Calculated properties

Within PET-OMAD-S (machine-learned potential), Ga2AlB2N5 (R3m) is found to have a compression modulus of 231 GPa.

Experiment gives CrSi2 (P6222) a bulk modulus of 172 GPa (single crystal). tetragonal CrSi2 (P4/mmm) was studied in rVV10 (remark: not the ground state), where its compression modulus equals 138 GPa.

monoclinic VMoSi4 (C2/m) was studied in PBEsol, where its compression modulus equals 202 GPa.

Within PBEsol, tetragonal Sr3CaBr8 (I4/mmm) is found to have a compression modulus of 33 GPa.

Within MACE-MPA-0 (machine-learned potential), tetragonal CaTaO3 (P4/mbm) is found to have a compression modulus of 188 GPa.

trigonal SrMg5Sb4 (P-3m1) was studied in r2SCAN, where its compression modulus equals 44 GPa.

cubic RbNa2As (Fm-3m) was studied in vdW-DF3-opt1, where its compression modulus equals 23 GPa.

Within PBEsol, SrNiSnGe2 (I4mm) is found to have a compression modulus of 77 GPa.

rhombohedral NaInTe2 (R-3m) was studied in PBEsol, where its compression modulus equals 32 GPa.

trigonal BaSrAg2Zn2 (P-3m1) was studied in PBEsol, where its compression modulus equals 36 GPa.

Within PET-OMAD-S (machine-learned potential), Hf2GaC (P63/mmc) is found to have a compression modulus of 132 GPa.

Within MACE-MPA-0 (machine-learned potential), orthorhombic ZrTaNb2N4 (Pmm2) is found to have a compression modulus of 323 GPa.

Within MACE-MPA-0 (machine-learned potential), Mg2In2I3BrCl2 (Fmmm) is found to have a compression modulus of 26 GPa.

Nb2CP2 (C2/m) was studied in rVV10, where its compression modulus equals 169 GPa.

ScSb3STe5 (Pm) was studied in MACE-MPA-0+D3(BJ) (machine-learned potential), where its compression modulus equals 29 GPa.

Within MACE-MPA-0 (machine-learned potential), orthorhombic Fe2Pd (Cmmm) is found to have a compression modulus of 152 GPa.